First-principles data

[PET-OMat-S (machine-learned potential)] lithium copper zirconium antimonide (LiCuZr4Sb6) [I-42m, No. 121], -3% [110] uniaxial strain: mean atomic volume = 22.4 Å³ per atom
[PBE+D3(BJ)] zirconium platinum sulfide (ZrPtS4) [P2/m, No. 10], ε_biax = -0.8% in the (100) plane: lowest ω_opt(Γ) (< 0 if imaginary) = -119.0 cm-1
[GFN1-xTB (tight binding)] CuAu-ordered Ga0.5Al0.5As [P-4m2, No. 115], ε_biax = -0.5% in the (001) plane: mean atomic volume = 22.7 Å³ per atom
[PBE0@PBE] BeY2P2S [P-6m2]: calculated bandgap energy = 2.50 eV
[HSE06@PBE] ordered Mg0.5Zn0.5SiN2 [Pc, No. 7], +1.8% shear deformation between [010] and [001]: calculated bandgap energy = 4.77 eV
[rev-vdW-DF2] tantalum tungsten selenide (TaWSe4) [P-6m2, No. 187], +0.75% [11-20] uniaxial strain: mean density of states in a window of roughly ±0.2 eV centred on EF = 0.419 states/eV per atom
[rev-vdW-DF2] ordered NiCl1.5Br0.5 [C2/m, No. 12], biaxially strained by +3% in the (001) plane, cell otherwise fixed (remark: doubtful): electron effective mass m* = 1.27 m0
[r²SCAN] barium tin lead oxide (Ba2SnPbO6) [P4/mmm, No. 123] (remark: doubtful): mean density of states in a window of roughly ±0.2 eV centred on EF = 0.022 states/eV per atom
[PET-OMat-S (machine-learned potential)] ordered AlAs0.5Sb0.5 [P3m1, No. 156]: single-crystal elastic constant C44 = 27.20 GPa, Poisson's ratio (Hill) = 0.263, Vickers hardness predicted by an empirical model = 4.834 GPa, longitudinal sound velocity vl (polycrystalline) = 5.060 km s⁻¹, shear sound speed (polycrystalline) = 2.871 km s⁻¹, elastic Debye temperature θD = 317.6 K
[PBEsol] ordered Al0.5In0.5 [P-6m2, No. 187]: mean density of states in a window of roughly ±0.2 eV centred on EF = 0.449 states/eV per atom
[PBEsol] TaNi3GeSi3 [Pm], +1.5% biaxial strain in the (001) plane: mean density of states in a window of roughly ±0.2 eV centred on EF = 0.437 states/eV per atom, energy relative to the unstrained structure = 3.895 meV atom⁻¹, average in-plane stress (tensile positive) = 3.180 GPa
[r2SCAN0] Na2GeO3 [Cmc21, No. 36]: calculated Eg (direct) = 6.217 eV
[PBEsol] hafnium chromium nitride (HfCrN2) [P-6m2, No. 187]: theoretical density = 10.99 g/cm3, avg. NN distance rNN = 2.102 Å, unit-cell parameter a = 2.862 Å, unit-cell edge length c = 5.505 Å, average distance from the Cr site to its 6 nearest neighbors = 2.050 Å
[PBEsol] CuAu-ordered GaSb0.5As0.5 [P-4m2, No. 115]: mean atomic volume = 25.5 Å³ per atom
[MACE-MPA-0 (machine-learned potential)] Bi2O2Te [I4/mmm, No. 139]: compression modulus = 87 GPa
[HSE06] gallium scandium oxide (GaScO3) [P3m1, No. 156]: calculated Eg (direct) = 3.323 eV
[PBE+D3] rock-salt LiCl [Fm-3m]: mean atomic volume = 16.4 Å³ per atom; vs expt.: volume = 17.00 Å³/atom (diffraction)
[GFN1-xTB (tight binding)] SnGe [I-4m2], -0.5% biaxial strain in the (110) plane: energy relative to the unstrained structure = 0.539 meV atom⁻¹, average in-plane stress (tensile positive) = -0.912 GPa
[PBE] Zn2PbBi intermetallic [Pm, No. 6]: shortest center-to-vertex distance in the Bi coordination polyhedron = 3.031 Å, maximum first-shell bond length around bismuth = 3.167 Å
[LDA] InGaAlSb3 [Imm2] (remark: doubtful: it includes the strain energy of another functional's geometry): heat of formation = -0.11 eV/atom
[PBE] niobium vanadium molybdenum selenide (NbV2MoSe6) [R3, No. 146] (remark: doubtful): net magnetic moment μ = 0.21 μ_B/atom
[PBEsol] paratellurite (TeO2), -3.6% [110] uniaxial strain (remark: doubtful): avg. NN distance rNN = 1.922 Å, shortest center-to-vertex distance in the O coordination polyhedron = 1.921 Å
[PBEsol] C54-TiSi2, under 3 GPa pressure: maximum first-shell bond length around silicon = 2.748 Å, relative change in volume ΔV/V0 = -1.881 %
[PBE+D3(BJ)] HfSeS [P-3m1, No. 164], ε_biax = +3% in the (0001) plane: electron effective mass m* = 0.60 m0